Q: What does r2SCAN+D4 give for CuS in P42/mmc (-1.5% uniaxial strain along [110])?
A: The theoretical bandgap energy is 0.00 eV.

Task: estimate the DFT-PBEsol result for HfNb3N4 in P-6m2, #187 (-2.25% isotropic strain within the (10-10) plane).
Answer: theoretical bandgap energy 0.00 eV

Task: estimate the DFT (LDA) result for Cs4PF in Pmn2_1, #31 (+1.5% isotropic strain within the (001) plane).
Answer: theoretical bandgap energy 0.00 eV

Task: estimate the GW (G₀W₀@PBE) result for cubic GeTiO3.
Answer: theoretical bandgap energy 3.10 eV

Task: estimate the LAK result for a sheet of GeBi2Te4.
Answer: theoretical bandgap energy 0.80 eV

Task: estimate the DFT-PBE result for a sheet of BiSb3Te6 (biaxially strained in plane by +3%) (remark: doubtful: the k-points may have missed a band edge, or a crossing of bands).
Answer: theoretical bandgap energy 0.49 eV

Q: What does PBE0@PBE give for wurtzite LiF in P6_3mc, #186 (-1% isotropic strain within the (0001) plane)?
A: The theoretical bandgap energy is 10.73 eV.
As measured, unstrained LiF (Fm-3m) has a band gap of 13.6 eV (direct, at zone centre).

Task: estimate the DFT (LDA) result for ordered Sn0.25Ge0.75Se in Pm, #6 (-0.75% isotropic strain within the (001) plane).
Answer: theoretical bandgap energy 0.39 eV

Task: estimate the HSE06@PBE result for SnSi11 in Cm, #8 (+1.5% isotropic strain within the (001) plane) (remark: doubtful: the step to a band edge, which was taken from another method's bands, may not hold here).
Answer: theoretical bandgap energy 0.72 eV

Q: What does DFT-PBE give for Li2TaNbO6 in R3, #146 ((0001) biaxial strain, ε∥ = +2.25%, ε⊥ = 0)?
A: The theoretical bandgap energy is 3.46 eV.

Q: What does DFT-PBEsol give for Al8P3As5 in R3m (+2% biaxial strain in the (0001) plane)?
A: The theoretical bandgap energy is 1.22 eV.

Task: estimate the WC result for MgCdZn2O4 in P3m1, #156.
Answer: theoretical bandgap energy 0.51 eV

Q: What does HSE06@PBE give for HgBr2 in P42/nmc (-3% biaxial strain in the (001) plane, other dimensions held)?
A: The theoretical bandgap energy is 2.32 eV.
Experimentally, unstrained HgBr2 (Cmc21) has a band gap of 3.5 eV (end member of Hg(Br,I)2 series).

Q: What does DFT (LDA) give for Sc5SbSe4Te5 in Cm, #8?
A: The theoretical bandgap energy is 0.22 eV.

Q: What does GW (G₀W₀@PBE) give for ZrSiO4 in I-4m2, #119 (using the ZrTiO4 cell parameters)?
A: The theoretical bandgap energy is 5.01 eV.
As measured, unstrained ZrSiO4 (phase not stated) has a band gap of 6.5 eV (approximate).

Q: What does GW (G₀W₀@PBE) give for rock-salt SrTe in Fm-3m (-0.8% biaxial strain in the (001) plane)?
A: The theoretical bandgap energy is 2.64 eV.
Experimentally, unstrained SrTe (Fm-3m) has a smallest direct gap of 3.6 eV (optical spectroscopy).

Task: estimate the DFT-PBEsol result for Sb2FeGaO6 in R3, #146 (remark: doubtful).
Answer: theoretical bandgap energy 0.66 eV

Task: estimate the rev-vdW-DF2 result for Al4HfC4 in P-3m1, #164.
Answer: theoretical bandgap energy 0.00 eV

Task: estimate the DFT-HSE06 result for TaSbO5 in I4mm, #107 (under an applied pressure of 20 GPa).
Answer: theoretical bandgap energy 2.96 eV

Q: What does DFT (LDA) give for CsCl-type RbI in Pm-3m?
A: The theoretical bandgap energy is 3.45 eV.
As measured, RbI (phase not stated) has a band gap of 6.26 eV (10 K).

Task: estimate the LDA+U result for InCrF4 in P-43m.
Answer: theoretical bandgap energy 0.00 eV

Q: What does DFT-PBE give for ordered W0.75Mo0.25Te2 in P-6m2, #187?
A: The theoretical bandgap energy is 0.90 eV.

Task: estimate the DFT (LDA) result for YScGaN3 in P3m1, #156 (using the YScInN3 cell parameters).
Answer: theoretical bandgap energy 0.92 eV

Q: What does PBE+D3(BJ) give for HfPtS2Se2 in P2/m, #10 (using the TiPtS2Se2 cell parameters)?
A: The theoretical bandgap energy is 0.00 eV.